[DFT (LDA)] rhombohedral SbTiO3 (R3m), (11-20) surface, film 8.5 angstroms in thickness (remark: doubtful): work function = 3.5 eV
[DFT (r2SCAN)] trigonal CoPd intermetallic (P-3m1), (10-10) surface, film 4.5 angstroms in thickness: work function = 5.0 eV
[DFT (PBEsol)] tetragonal CeMn2Ge2 (cerium manganese germanide) (I4/mmm), (100) surface, film 7.9 angstroms in thickness (remark: doubtful): work function = 4.0 eV
[DFT (LDA)] orthorhombic PtRu2GaAl2 intermetallic (Cmmm), (100) surface, film 10.6 angstroms in thickness: work function = 4.9 eV
[DFT (PBEsol)] monoclinic molybdenum tetraphosphide (C2/c), (001) surface, film 10.8 angstroms in thickness: work function = 4.9 eV
[DFT (PBE)] Hf4SeS3Te4, point defect Vac_Te^0 (site 2 of 2) in a sheet, supercell size: 36 atoms (remark: doubtful): work function = 4.5 eV
[DFT (PBEsol)] ScPt3 intermetallic, thin (111)-oriented layer, thickness ≈ 9 Å: work function = 5.0 eV
[DFT (PBE)] orthorhombic Ru2Pt intermetallic (Immm), (010) surface, film 9.6 angstroms in thickness: work function = 5.0 eV
[DFT (PBE)] rhombohedral Bi (R-3m), (11-20) surface, 11.4 Å film: work function = 4.2 eV; vs observed: Bi (R-3m): work function 4.25 eV (photoelectric)
[DFT (LDA)] Tl2PbSnTe4 (C2/m), (100) surface, 7.4 Å film: work function = 4.6 eV
[DFT (PBE)] HfRh3 (Pm-3m), (111) surface, 6.8 Å film: work function = 4.6 eV
[rev-vdW-DF2] orthorhombic IrGe (iridium germanide) (Pnma), (001) surface, film 6.3 angstroms in thickness: work function = 5.0 eV
[DFT (PBEsol)] hexagonal BiPd intermetallic (P63/mmc), (10-10) surface, film 11.1 angstroms in thickness: work function = 4.3 eV
[hybrid DFT (HSE06)] hexagonal WSi2 (P6222), (0001) surface, 11.0 Å film: work function = 4.4 eV; vs observed: WSi2 (I4/mmm): work function 4.7 eV (300 K)
[DFT (PBEsol)] hexagonal Sr3CrN3 (strontium chromium nitride) (P63/m), (0001) surface, film 13.0 angstroms in thickness (remark: doubtful: a reported test of magnetic order or of stability may not show what is said of it): work function = 2.5 eV
[DFT (r2SCAN)] ruthenium, thin (111)-oriented layer, thickness ≈ 13 Å: work function = 5.0 eV
[DFT (PBE)] SnZnS2, In substituting for Sn in a sheet, 25% In (remark: doubtful): work function = 5.5 eV
[DFT (PBEsol)] rhombohedral KNdTe2 (potassium neodymium telluride) (R-3m), (11-20) surface, film 4.6 angstroms in thickness: work function = 4.6 eV
[DFT (PBEsol)] PbSb2Te4, point defect In_Pb in a sheet, 1 out of 4: work function = 4.8 eV
[DFT (PBE)] MgAl2 (Cmcm), (100) surface, 8.3 Å film: work function = 4.1 eV
[DFT (LDA)] Ta2NbC3 (Immm), (010) surface, 4.4 Å film: work function = 3.7 eV
[DFT (PBE)] cubic lutetium nitride (Fm-3m), (001) surface, film 11.7 angstroms in thickness: work function = 2.8 eV
[DFT (r2SCAN)] monoclinic Cu2Al3 intermetallic (C2/m), (010) surface, film 4.4 angstroms in thickness: work function = 4.1 eV
[DFT (r2SCAN)] orthorhombic HfTi3N2 (hafnium titanium nitride) (Amm2), (010) surface, film 13.9 angstroms in thickness: work function = 3.6 eV
[PW91] monoclinic Ti6GaAl5 intermetallic (C2/m), (001) surface, film 5.9 angstroms in thickness: work function = 3.8 eV
[DFT (PBEsol)] monoclinic TiIrSi2 (titanium iridium silicide) (P21/m), (100) surface, film 9.2 angstroms in thickness: work function = 4.1 eV
[rev-vdW-DF2] ZrSe3 (P21/m), sheet, 2 layers: work function = 5.4 eV
[DFT (LDA)] Z phase (CrNbN), (100) surface, film 6.0 angstroms in thickness: work function = 4.2 eV
[DFT (PBEsol)] aluminum, (001) surface, film 6.0 angstroms in thickness: work function = 4.4 eV; vs observed: work function 4.41 eV (fcc, (001) face)
[DFT (LDA)] graphite (carbon) (P63/mmc), 2D sheet, 3 ML: work function = 4.7 eV; vs observed: C (graphene, P63/mmc): work function 4.6 eV (monolayer)
[AM05] Ni2InSb (Pmn21), (100) surface, 3.8 Å film: work function = 4.1 eV
[DFT (PBE)] CoTe (P63/mmc), (11-20) surface, 7.9 Å film: work function = 4.6 eV